{"compound": "rutile-type silicon dioxide", "method": "PET-MAD-S 1.6 (machine-learned potential)", "polycrystalline shear modulus in the Voigt-Reuss-Hill approximation [GPa]": 221.6, "VRH-averaged elastic modulus E [GPa]": 529.4, "C11 [GPa]": 425.5, "C12 [GPa]": 176.4, "C13 [GPa]": 186.7, "C33 [GPa]": 723.1, "lab value": "shear modulus = 220 GPa (ultrasonic sound velocities), Young's modulus = 531 GPa (ultrasonic sound velocities), C11 = 466 GPa (stishovite, Brillouin scattering), C12 = 211 GPa (stishovite (rutile structure), 298 K), C13 = 203 GPa (stishovite (rutile structure), 298 K), C33 = 775 GPa (stishovite, Brillouin scattering)"}